Calculated properties

According to HSE06, Ga3V2 in C2/m has a calculated bandgap energy of 0.00 eV. According to PBEsol+SOC, AsCaIr in P-6m2 has a calculated bandgap energy of 0.00 eV. According to vdW-DF2, Cd2Si in Fm-3m has an atomic volume of 26.0 Å³/atom. According to HSE06, As2GeMg in Pna21 has an E_f of -0.35 eV/atom. At the HSE06 level, ZrTiSi in P4/nmm shows a density of states within about 0.2 eV of the Fermi energy of 0.680 states/eV per atom. According to DD-RSH-CAM, BrGeI in C2/m has a calculated bandgap energy of 3.09 eV. At the HSE12s+SOC level, MoPtRuTi in Pmmm shows a calculated bandgap energy of 0.00 eV. According to PET-MAD-S 1.6 (machine-learned potential), In3B2As4Sb in R3m has an atomic volume of 23.2 Å³/atom. At the r2SCAN level, AsIn6P4Sb in Cm (-3% (010) biaxial strain) shows a lowest zone-centre optic mode frequency (negative when imaginary) of 32.39 cm^-1. At the SG4 level, FeSi2 in P4/mmm (-1.6% biaxial strain in the (001) plane) (remark: without LO-TO splitting) shows a highest phonon wavenumber at q = 0 (without LO–TO splitting) of 554 cm^-1. At the PBEsol level, CCoCuY2 in P4/mmm shows a c33 of 363.1 GPa, a c44 of 37.34 GPa, an isotropically averaged Drude plasma energy of 3.990 eV, a Drude plasma frequency for light polarized in the basal plane of 3.560 eV, a c-axis Drude plasma frequency of 4.735 eV and a direction-averaged ρλ of 15.56 10⁻¹⁶ Ω m². At the vdW-DF3-opt1 level, Hf2Ir in I4/mcm (remark: doubtful: it includes the strain energy of another functional's geometry) shows an E_f of -0.70 eV/atom. According to PBEsol, CdAs2 in I4122 has a lowest zone-centre optic mode frequency (negative when imaginary) of 49.84 cm^-1, a κl,avg (300 K) of 3.034 W/(m K), a lattice contribution to the thermal conductivity normal to the c axis at 300 K of 2.261 W/(m K), a κL,c(300 K) of 4.579 W/(m K) and an average lattice thermal conductivity of the isotopically pure crystal at 300 K of 3.050 W/(m K). According to r2SCAN, AsN2PV4 in P-6m2 has a density of states within about 0.2 eV of the Fermi energy of 0.674 states/eV per atom. At the PBEsol level, Mo2IrRh in Cmmm (remark: without LO-TO splitting) shows a highest phonon wavenumber at q = 0 (without LO–TO splitting) of 223 cm^-1. At the r²SCAN+D3(BJ) level, MgO in P3m1 shows an atomic volume of 11.7 Å³/atom. Experiment gives MgO (Fm-3m) a volume of 9.35 Å³/atom (300 K, diffraction).